When the (100) surface of SnSiO4 [P-421m] (6.7 Å film) is calculated with HSE06@PBE, the VBM depth below vacuum is 9.05 eV.
We ran HSE06@PBE on the (001) surface plane of BrNaO3 [P213] (13.3 Å thick film) and found that its VBM depth below vacuum is 7.91 eV.
When a sheet of CdCl2-type CdBr2 [R-3m] (3 layers) is calculated with PBE+D3, the VBM depth below vacuum is 7.22 eV.
When the (001) surface plane of BiS2 [C2/m] (13.2 Å thick film) is calculated with PW91, the VBM depth below vacuum is 5.14 eV.
We ran DFT-PBEsol on the (110) surface plane of zinc-blende CSn [F-43m] (8.9 Å layer with hydrogen surface passivation) and found that its VBM depth below vacuum is 4.50 eV.
We ran DFT-PBE on the (11-20) surface plane of Ge2Si [P3m1] (5.9 Å layer with hydrogen surface passivation) and found that its VBM depth below vacuum is 4.66 eV.
We ran DFT-HSE06 on the (11-20) surface plane of AlN4Sc3 [R-3m] (7.7 Å thick film) and found that its VBM depth below vacuum is 3.86 eV.
We ran DFT-PBE on a thin film exposing the (10-10) face of InN (around 12 Å in thickness) and found that its VBM depth below vacuum is 5.08 eV.
When the (010) surface plane of AsGaIn4P4 [Cm] (4.1 Å thick film) is calculated with HSE06@PBE, the VBM depth below vacuum is 5.77 eV.
In the lab, PbTe (Fm-3m) shows an ionisation energy of 5 eV (photoemission threshold). We ran WC on the (001) surface plane of rock-salt PbTe [Fm-3m] (6.4 Å thick film) (remark: doubtful: the k-points may have missed a band edge, or a crossing of bands) and found that its VBM depth below vacuum is 4.63 eV.
We ran DFT-HSE06 on a 2D form of AgCl4In [C2/m] (N = 2 layers) and found that its VBM depth below vacuum is 7.67 eV.
We ran DFT-HSE06 on the (010) surface plane of Mg5O6Zn [Cmmm] (6.3 Å thick film) and found that its VBM depth below vacuum is 5.54 eV.
We ran DFT-HSE06 on the (100) surface plane of tetragonal O2Zr (5.4 Å thick film) and found that its VBM depth below vacuum is 5.90 eV.
When a sheet of Bi3Sb3Se2STe6 is calculated with DFT (LDA) (remark: doubtful), the VBM depth below vacuum is 5.17 eV.
As measured, O2Sn (rutile, P42/mnm) has an ionisation energy of 8.5 eV. We ran HSE06@PBE on the (110) surface plane of O2Sn [I-42d] (10.3 Å thick film) and found that its VBM depth below vacuum is 9.08 eV.
We ran DFT-HSE06 on a 2D form of Br2CuLi [P-4m2] (1L nanosheet) and found that its VBM depth below vacuum is 6.71 eV.